Q: What does evGW0@r²SCAN give for monoclinic MgAgAlSe$_{3}$ (Cm, monoclinic) (-3% uniaxial strain along [010], other dimensions held)?
A: The calculated band gap is 2.4 eV.

Q: What does DFT-PBEsol give for tetragonal HfWO$_{4}$ (P$\bar{4}$2$_{1}$m, tetragonal)?
A: The volume is 12 Å³/atom.

Task: estimate the HSE06+BSE result for orthorhombic Na$_{2}$SiSe$_{3}$ (Cmc2$_{1}$, orthorhombic) (+1% biaxial strain in the (001) plane).
Answer: binding energy of the lowest direct exciton 0.825 eV

Task: estimate the optB88-vdW result for orthorhombic Ti$_{2}$Ru$_{7}$ (Fmmm, orthorhombic) (+1.5% uniaxial strain along [001], other dimensions held).
Answer: density of states within about 0.2 eV of the Fermi level 1.300 states/eV per atom

Q: What does DFT-r2SCAN give for Au2CdGeS4 (Pmn21)?
A: The volume is 23 Å³/atom.

Q: What does DFT (LDA) give for TaCoPt2Al4 (P4/mmm)?
A: The volume is 14 Å³/atom.

Task: estimate the DFT-r2SCAN result for tetragonal Sc$_{5}$Co$_{4}$Sb (P4/mmm, tetragonal) (remark: doubtful).
Answer: formation energy -0.4 eV/atom

Experiment gives ZrB2 (P6/mmm) a volume of 10.18 Å³/atom (diffraction).
Q: What does DFT (LDA) give for AlB2-type zirconium diboride (P6/mmm, hexagonal)?
A: The volume is 10 Å³/atom.

Q: What does DFT-r2SCAN give for trigonal Ga$_{6}$P$_{2}$AsSb$_{3}$ (P3m1, trigonal)?
A: The density is 5.113 g/cm³, the mean distance to the nearest neighbour is 2.477 Å, the lattice constant a is 4.114 Å, the lattice constant c is 20.39 Å and the mean distance from the Ga site to its 4 nearest neighbours is 2.532 Å.

Q: What does DFT-PBEsol give for orthorhombic Ca$_{2}$MgSbBi (Cmc2$_{1}$, orthorhombic)?
A: The formation energy is -0.8 eV/atom.

Task: estimate the r²SCAN+rVV10 result for TlNbOBr4 (C2) (+0.8% biaxial strain in the (010) plane).
Answer: volume 27 Å³/atom

Task: estimate the DFT (LDA) result for orthorhombic C$_{3}$H$_{5}$N$_{3}$O$_{8}$ (Cmc2$_{1}$, orthorhombic) (-1.5% biaxial strain in the (001) plane) (remark: doubtful).
Answer: hole mass (harmonic mean over directions) 5.834 m_e